rock-salt AlN was studied in PBEsol, where its calculated band gap equals 4.62 eV. As measured, AlN (P63mc) has a band gap of 6.02 eV.
Si2GeO6 (space group C2, No. 5) (uniaxially strained by +1.5% along [100], zero transverse strain) was studied in PBE0@PBE, where its calculated band gap equals 7.22 eV.
GeTiCSn (space group Pmm2, No. 25) ((001) biaxial strain, ε = +1%) was studied in LDA, where its calculated band gap equals 0.00 eV.
Within GFN1-xTB (tight binding), Y3Si6N11 (space group P4bm, No. 100) is found to have a calculated band gap of 0.54 eV.
Fe5CuSe6 (space group R-3, No. 148) ((0001)-plane biaxial strain: +1.5%, cell clamped out of plane) was studied in PBE, where its calculated band gap equals 0.00 eV.
Within GW (G0W0 from PBE), YSc2InN4 (space group Pmm2) is found to have a calculated band gap of 1.39 eV.
C15 RbBi2 ((001)-plane biaxial strain: +2%, cell clamped out of plane) was studied in revPBE, where its calculated band gap equals 0.00 eV. As measured, unstrained RbBi2 (Fd-3m) has a band gap of 0 eV (a metal, no gap).
Within HSE06@PBE, CaHfTa2O8 (space group P2) (-1.6% uniaxial strain along [001]) is found to have a calculated band gap of 5.98 eV.
Cu4ICl3 (space group P-43m, No. 215) ((111) biaxial strain, ε = -3%) was studied in optB88-vdW, where its calculated band gap equals 0.68 eV.
Within WC, ZrSiO4 (space group I41/amd) (+0.75% uniaxial strain along [001]) is found to have a calculated band gap of 4.53 eV. As measured, unstrained ZrSiO4 (I41/amd) has a band gap of 7.1 eV (estimate from synchrotron-excited luminescence spectra).
Within r2SCAN, SnSi3 (space group P3m1) (+1.5% shear strain between [11-20] and [0001]) is found to have a calculated band gap of 0.00 eV.
BaZnF4 (space group R-3m, No. 166) was studied in r²SCAN0, where its calculated band gap equals 7.15 eV.
Within r2SCAN, PbZn4SeTe4 (space group R3m, No. 160) is found to have a calculated band gap of 0.59 eV.
CdZnO2 (space group P3m1, No. 156) ((0001)-plane biaxial strain: -1.5%, cell clamped out of plane) was studied in r2SCAN, where its calculated band gap equals 0.00 eV.
Cr2GeO4F2 (space group Pnma, No. 62) (constrained to the V2GeO4F2 lattice) was studied in HSEsol, where its calculated band gap equals 4.12 eV.
Within PBE, 4H-SiC (starting from P63mc structure 1) is found to have a calculated band gap of 2.31 eV. Measurements on SiC (P63mc) find a band gap of 3.2 eV (4H, scanning tunnelling spectroscopy).
Within rev-vdW-DF2, ZrSnS2Se2 (space group P3m1, No. 156) is found to have a calculated band gap of 0.40 eV.
Within PBEsol, Ru3ZrN4 (space group C2/m, No. 12) is found to have a calculated band gap of 0.00 eV.
MnPtNi (space group P3m1) was studied in r2SCAN (remark: not the ground state), where its calculated band gap equals 0.00 eV.
RbAlO2 (space group Fd-3m, No. 227) was studied in LDA, where its calculated band gap equals 3.15 eV.
Ga2BAs3 (space group P3m1, No. 156) was studied in HSE06, where its calculated band gap equals 0.83 eV.
GaB2N2P (space group P3m1) (at 5 GPa) was studied in GW (G0W0 from PBE), where its calculated band gap equals 1.44 eV.
Within HSE06@PBE, Cd2MgS2Se (space group Imm2, No. 44) is found to have a calculated band gap of 2.49 eV.
Within PBEsol, rutile MgF2 (space group P42/mnm) (on the lattice of CoF2) is found to have a calculated band gap of 6.63 eV. Experiment gives unstrained MgF2 (P42/mnm) an optical gap of 11.8 eV (single crystal, approximate one-photon absorption edge).